First-principles data

(010) YScGe2 surface in Pmc2_1, 16.7 Å film by DFT (PBEsol) => surface energy per unit area 1.62 J/m2
Ta4Nb2MoWCo4 in Amm2 by MACE-MPA-0 (machine-learned potential) => polycrystalline shear wave velocity 2.451 km s⁻¹, Debye temperature ΘD from the average sound velocity 331.8 K
H2P2ZrO6 in P-3 by TASK (remark: doubtful) => directionally averaged hole effective mass (harmonic mean) 3.095 m_0
monoclinic HfO2 by HSE06 hybrid DFT => calculated band-gap energy 5.72 eV; vs observed: band gap 5.9 eV
LuAuAl in P31m, Y substituting for Lu, 1 in 9 by HSE06 hybrid DFT => energy of substitution -0.09 eV
ZnAl2O4 spinel in Fd-3m by optB88-vdW => calculated largest eigenvalue gap in the neighborhood of the Fermi level 4.315 eV, calculated highest occupied to lowest unoccupied eigenvalue gap 4.315 eV
(110) MgZr2Ti surface in P4/mmm, 4.3 Å film by PBEsol+DMFT => largest local d moment surviving at long times in the paramagnet 0.112 Bohr magnetons, largest instantaneous d-shell magnetic moment 1.651 Bohr magnetons, m*/m_band 1.036
FrCuF3 in I4/mcm, Ga substituting for Cu, 1 in 6 by r2SCAN meta-GGA => unit cell dimension a 6.617 angstrom, unit-cell edge length c 7.933 angstrom, average distance from the dopant site to its 4 nearest neighbors 1.898 angstrom, volumetric strain based on volume per atom 0.226 %
(010) CsK2Cl3 surface in Immm, 9.8 Å film by HSE06 hybrid DFT => surface energy per unit area 0.09 J/m2
C11b Cr2Al in I4/mmm, Ga substituting for Al, 1 in 9 by OFR2 (remark: doubtful: it includes the strain energy of another functional's geometry) => energy of substitution 0.24 eV
(010) Sr2OTe surface in Cmcm, 14.6 Å film by HISS (remark: doubtful: it includes the strain energy of another functional's geometry) => surface energy per unit area 0.52 J/m2
V4N3 in I4/mmm, Ti substituting for V (5-fold site), 1 in 20 by r2SCAN meta-GGA => energy of substitution -1.24 eV
Mn3Co4Pt in P-4m2 by DFT (PBEsol) (remark: doubtful) => electronic density of states near the Fermi level (within about 0.4 eV) 1.155 states/eV per atom, degree of spin polarisation around EF -33.99 %, largest local magnetic moment (spin contribution) 2.858 Bohr magnetons
(100) La3Ni2N3P2 surface in I4/mmm, 7.5 Å film by DFT (PBEsol) => work function 2.86 eV
(11-20) Cd2ZnSe3 surface in P3m1, 10.5 Å film by TASK => ionization potential (IP) 5.98 eV
Ba2LaNbO6 in C2/m, Sn on the Nb site (SnNb), 25% Sn by DFT (PBEsol) => total magnetic moment per cell 1 Bohr magnetons, largest local magnetic moment (spin contribution) 0.077 Bohr magnetons
(001) IrSnSe surface in P2_1/c, 8.9 Å film by HSE06 hybrid DFT => calculated band-gap energy 0.00 eV
Mg4Pt2Ga3 in C2/m, (100) surface, 13.6 Å film by EV93 => electronic density of states near the Fermi level (within about 0.2 eV) 0.311 states/eV per atom
MgTiO3 in P-1, (100) surface, 5.0 Å film by HISS => ionization potential (IP) 7.44 eV
TiCu7Al5 in C2, Zn substituting for Al (next to 6 Cu), 1 in 10 by HISS => electronic density of states near the Fermi level (within about 0.4 eV) 0.251 states/eV per atom
LaZrGe in I4/mmm, neutral Zr vacancy (VZr), 30-atom cell, from the pure elements by HSE06 hybrid DFT (remark: doubtful: it includes the strain energy of another functional's geometry) => defect formation energy 1.26 eV
Ga3TeSeS, Al on the Ga site (AlGa) (next to 1 Ga and 3 Se) in a sheet, 1 in 18 by HISS+SOC (remark: doubtful) => ionization potential (IP) 5.84 eV
BaAuAl2Ge in I4mm, Si on the Ge site (SiGe), 1 in 5 by HSE03 => electronic density of states near the Fermi level (within about 0.4 eV) 0.282 states/eV per atom
ScAl5N6 in P-4m2, neutral N vacancy (VN) (site 2 of 3), 48-atom cell, from the pure elements by rSCAN (remark: doubtful: it includes the strain energy of another functional's geometry) => defect formation energy 6.10 eV
Y4Ag4Se3STe4 in Pm by DFT (PBEsol) => calculated band-gap energy 1.49 eV
(100) CaPdCuGa2 surface in I-4m2, 4.2 Å film by HISS => calculated band-gap energy 0.00 eV
Sn3AsTe2, (110)-oriented slab, about 12 Å thick (on the ordered crystal's own axes), with Ti for the outermost Sn by DFT (PBEsol) => work function 3.99 eV
Ti2AlN MAX phase by BEEF-vdW => electronic density of states near the Fermi level (within about 0.4 eV) 0.458 states/eV per atom
LaCo2As2 in I4/mmm by DFT (PBEsol) => formation enthalpy -0.79 eV atom⁻¹
pyrochlore Ca2Nb2O7, Cr on the Nb site (CrNb), 1 in 8 by HSE06 hybrid DFT => total magnetic moment per cell 1 Bohr magnetons
GaAl5N4P2 in Cm, Si on the P site (SiP) (site 2 of 2), 1 in 8 by r2SCAN meta-GGA (remark: doubtful) => total magnetic moment per cell 0.333 Bohr magnetons, largest local magnetic moment (spin contribution) 0.079 Bohr magnetons
cubic BaSnO3, Ru on the Sn site (RuSn), 1 in 8 by DFT (PBEsol) => energy of substitution 2.87 eV